Formula & Space group & Case & Method & Remark & Result & observed \\
\hline
Cr$_{4}$MgMnSe$_{8}$ & F$\bar{4}$3m, #216 & - & DFT (LDA) & - & largest single-site spin moment (m$_{max}$) 3.976 μ_B & - \\
CsNaS & P$\bar{6}$m2, #187 & - & DFT-PBEsol & - & bulk modulus B 21 GPa & - \\
GaNbO$_{4}$ & I$\bar{4}$, #82 & - & DFT-r2SCAN & doubtful & m$_{h}$* (harmonic average over directions) 3.859 m_e & - \\
O$_{6}$SnTeZn & P312, #149 & - & DFT-PBEsol & without LO-TO splitting & highest Γ-point phonon frequency 644 cm^-1 & - \\
TiPd5Si4 & P4/mmm & - & BEEF-vdW & - & E$_{f}$ -0.29 eV atom⁻¹ & - \\
GaHfIr$_{2}$ & I4/mmm, #139 & -0.8% biaxial strain in the (001) plane & DFT-PBEsol & - & density of states within about 0.2 eV of the Fermi energy 0.245 states/eV per atom; average v$_{F}$ 8.515 10⁵ m/s; E$_{strain}$ 2.070 meV per atom; average of the two in-plane principal stresses (tension taken as positive) -2.568 GPa & - \\
SeZn & P3m1, #156 & - & DFT-r2SCAN & - & lowest optical-branch frequency at the BZ center (negative for an imaginary mode) 26.06 cm^-1; orientationally averaged electronic relative permittivity ε$_{r}$,∞ 6.351; long-wavelength refractive index n$_{∞}$ averaged over polarisation directions 2.520 & SeZn (F-43m): electronic permittivity 5.9, refractive index 2.43 (IR window material) \\
Cu$_{2}$InLu & Fm$\bar{3}$m, #225 & on the lattice of LuAu2In & DFT-HSE06 & - & calculated band gap 0.00 eV & - \\